Calculated properties

Formula & Space group & System & Functional & Remark & Result & measured \\
\hline
Ru2CoPdSi8 & P2/m & - & DFT-LDA & - & ρ_calc 5.741 g cm⁻³; average nearest-neighbor distance 2.340 angstrom; length of lattice vector a 6.873 angstrom; b-axis lattice constant 3.805 angstrom; c 7.021 angstrom; β (conventional cell) 111.1 ° & - \\
Cd3Mg3SeTe5 & Cm & - & GGA-PBEsol & - & average distance from the Mg site to its 4 nearest neighbors 2.737 angstrom & - \\
SiO2 & C2/c & uniaxial strain ∥ [010]: -3% & PBEsol+D3(BJ) & doubtful & direction-averaged hole mass mh (harmonic mean) 2.866 m0 & - \\
NbTiMo2 & Fm-3m & - & GGA-PBEsol & - & ρ_calc 8.752 g cm⁻³; average nearest-neighbor distance 2.737 angstrom; length of lattice vector a 6.320 angstrom; average distance from the Ti site to its 8 nearest neighbors 2.737 angstrom & - \\
SiCl3 & C2/m & sheared by +4.5% between the [010] and [100] axes & DFT-LDA & - & calculated Eg (direct) 4.725 eV & - \\
antiperovskite Ca3PbO & Pm-3m & uniaxial strain ∥ [110]: +2% & r²SCAN & - & V/N 23 A^3/atom & unstrained Ca3PbO (Pm-3m): volume 22.77 Å³/atom (diffraction) \\
Mn3CuAs2 & P4mm & uniaxial strain ∥ [110]: +3.6% & GGA-PBEsol & - & density of states N(E) averaged over approximately EF ± 0.2 eV 0.628 states/eV per atom; spin polarization near the Fermi level -52.26 %; highest spin magnetic moment among all atomic sites 3.134 μB; total energy per atom referenced to zero strain 8.371 meV atom⁻¹; axial stress under uniaxial loading (tensile positive) 5.534 GPa & - \\
Ni3Ag3Sn2 & Pm & - & MACE-MPA-0 (machine-learned potential) & - & V/N 16 A^3/atom & - \\